DFT results

Calculations on MnFe2Ga3 (Cmmm) with DFT-r2SCAN yield an average volume per atom of 13.2 Å^3/atom. With DFT-r2SCAN, we obtain for 2H-gallium(III) arsenide an average volume per atom of 22.8 Å^3/atom. Experimentally, GaAs (F-43m) has a volume of 22.59 Å³/atom (diffraction). With DFT-r2SCAN, we obtain for Zr5Sb4 (P63/mcm) an average volume per atom of 22.2 Å^3/atom. With DFT-r2SCAN, we obtain for ε-niobium mononitride an average volume per atom of 10.9 Å^3/atom. When NbN (Fm-3m) is measured, the volume is 10.47 Å³/atom (diffraction). With DFT-r2SCAN, we obtain for Hf3SiO8 (P-43m) an average volume per atom of 10.4 Å^3/atom. With DFT-r2SCAN, we obtain for SrZn2As2 (P-3m1) an average volume per atom of 22.4 Å^3/atom. With OFR2, we obtain for Ti4PdCu (P4/mmm) an average volume per atom of 15.4 Å^3/atom. Calculations on rock-salt barium monoselenide (Fm-3m) with r²SCANh yield an average volume per atom of 36.7 Å^3/atom. As measured, it has a volume of 35.94 Å³/atom (diffraction).